DFT results

Task: estimate the DFT-LDA result for trigonal ordered Ga0.5Al0.5Sb in P3m1.
Answer: cell length a 4.294 Å and length of lattice vector c 21.25 Å

Experiment gives Ta2O5 (Pmmm) a volume of 12.73 Å³/atom (diffraction).
Q: What does SevenNet-0+D3(BJ) (machine-learned potential) give for monoclinic Ta2O5 in Cm?
A: The mean atomic volume is 13.0 Å^3/atom.

Task: estimate the DFT (r2SCAN) result for a neutral Pb-site vacancy in tetragonal Li2PbGeS4 in I-42m (32-atom cell) (remark: doubtful: the moment doesn't fit the electron count, so bands are partly filled on this k-mesh).
Answer: net spin magnetic moment per cell 0.740 μ_B and max. atomic spin moment ms 0.042 μ_B

As measured, TiO2 (phase not stated) has a band gap of 3.2 eV (pure).
Q: What does GFN1-xTB (tight binding) give for trigonal TiO2 in P3121?
A: The computed maximum gap around the Fermi energy is 3.134 eV and the computed HOMO-LUMO gap is 3.134 eV.